Simulation summary

monoclinic KH$_{2}$PO$_{3}$Te [Cm] | PET-MAD-S 1.6 (machine-learned potential) | atomic volume: 16.7 Å³ per atom
orthorhombic VW$_{3}$ [Cmmm] | PET-OMat-S (machine-learned potential) | atomic volume: 15.5 Å³ per atom
tetragonal RuNiAl$_{2}$ [P4mm] | PBEsol | atomic volume: 12.5 Å³ per atom
rhombohedral Li$_{2}$Cr$_{3}$TeO$_{8}$ [R$\bar{3}$m], (10$\bar{1}$0) in-plane biaxial strain of +1.5% | PBEsol | atomic volume: 11.0 Å³ per atom
tetragonal Er$_{4}$Zr$_{5}$Co$_{2}$As$_{4}$ [P4/mbm] | PBE | atomic volume: 20.3 Å³ per atom
BiScSb2Te6 [R3m] | LDA | atomic volume: 31.0 Å³ per atom
monoclinic TiRu$_{3}$O$_{8}$ [P2/m], (001) in-plane biaxial strain of -1% | PBEsol | atomic volume: 10.3 Å³ per atom
monoclinic In$_{6}$Se$_{7}$ [P2$_{1}$/m] | PET-OMAD-S (machine-learned potential) | atomic volume: 25.3 Å³ per atom; vs lab value: In6Se7 (P21): volume = 25.55 Å³/atom (diffraction)